{"formula": "Zn₄P₆N₁₂S", "sg": "I4̄3m", "xc": "fully quasi-harmonic phonons in HSE06 (with r2SCAN's k-mesh correction)", "HSE06 fully quasi-harmonic mean linear CTE at 300 K [10⁻⁶/K]": 3.2}
{"formula": "zircon-type hafnium silicate", "xc": "fully quasi-harmonic phonons in HSE06 (with r2SCAN's k-mesh correction)", "HSE06 fully quasi-harmonic mean linear CTE at 300 K [10⁻⁶/K]": 2.9, "lab value": "linear thermal expansion coefficient = 2.77 10⁻⁶/K (polycrystal, 298 K, high-temperature XRD)"}
{"formula": "thortveitite (scandium disilicate)", "sg": "C2/m", "xc": "fully quasi-harmonic phonons in HSE06 (with r2SCAN's k-mesh correction)", "HSE06 fully quasi-harmonic mean linear CTE at 300 K [10⁻⁶/K]": 2.8, "lab value": "linear thermal expansion coefficient = 5.4 10⁻⁶/K (polycrystal, 295 to 1523 K, dilatometry up to 1250 °C)"}
{"formula": "zinc cobaltite", "sg": "Fd3̄m", "xc": "fully quasi-harmonic phonons in HSE06 (with r2SCAN's k-mesh correction)", "HSE06 fully quasi-harmonic mean linear CTE at 300 K [10⁻⁶/K]": 4.8}